Task: estimate the GW (G₀W₀@PBE) result for CLYC (cesium lithium yttrium chloride).
Answer: theoretical band gap 7.82 eV
Experimentally, it has a band gap of 7.5 eV (estimate from optical spectroscopy).